First-principles data

compound	space group	method	formation energy [eV per atom]	measured
tricalcium aluminate	R3, No. 146	r2SCAN	-3.2	Ca3Al2O6 (Pa-3): formation enthalpy = -3590 kJ/mol (298 K, thermochemical tables)
pyrite-type SnO2	Pa-3	r2SCAN	-1.8	SnO2 (rutile, P42/mnm): formation enthalpy = -138.8 kcal/mol
Ge5Te6	R-3m	PBEsol	-0.1	-
La3LiSe4	Pm-3m, No. 221	r2SCAN+rVV10	-2.1	-
cubic silver(I) molybdate	-	r2SCAN	-1.3	formation enthalpy = -200.5 kcal/mol (298 K)
CrP	Pnma	r2SCAN	-0.6	formation enthalpy = -106.7 kJ/mol (298 K)
Sc3AsTe	P21/m	r2SCAN+rVV10	-1.2	-
NbCaO3	Pnma, No. 62	PBEsol	-2.9	-
AgCuZnSiTe4	I-4	r2SCAN	-0.2	-
MnP-type zirconium monotelluride	-	r2SCAN	-1.0	-
CdAg2O4	I41/amd, No. 141	r2SCANh	-0.3	-
RhScSi2	Pnma, No. 62	r2SCAN	-0.9	-
Sc2Cu2CaO6	C2/m, No. 12	r2SCAN+U	-2.4	-
Y3Gd5O12	C2, No. 5	r2SCAN	-3.8	-
SrAl2O4	P21	HSEsol	-3.2	formation enthalpy = -2325 kJ/mol (298 K, Barin's thermochemical tables)
Ta5Ba2O9	P4/mmm, No. 123	r2SCAN	-2.8	-
Hf5Sn4	P63/mcm	r2SCAN+rVV10	-0.5	-
AuZn2BO4	I-42m, No. 121	HSE06	-1.4	-
Ga2Rh3Ba	P6/mmm, No. 191	r2SCAN	-0.7	-
BaAu2SiSe4	I222	HSE06	-0.9	-
ZnSr2GeSi2	Pmm2, No. 25	r2SCAN+rVV10	-0.5	-
Ag3Pd6Sb	C2/m, No. 12	r2SCAN	-0.2	-
Ta2HfN	P4/nmm, No. 129	r2SCAN	-0.9	-
HgMg14CuO16	Pmmm, No. 47	r2SCAN+U	-2.7	-
RbMgCO3F	P-62m, No. 189	r2SCAN	-2.4	-
dinickel nitride	P4/mmm, No. 123	r2SCAN	0.1	-
Ga7Pt4Tb3	C2/m, No. 12	r2SCAN	-1.0	-
hafnium phosphide	Fm-3m, No. 225	r2SCAN	-1.4	-
Ca2AlPN4	Pmmn	HSE06	-1.1	-
TiDySi	P4/nmm, No. 129	r2SCAN	-0.7	-
Ti5B6	Cmmm, No. 65	r2SCAN	-1.0	-
ordered CuGaTe1.5S0.5	C2, No. 5	HSEsol	-0.5	-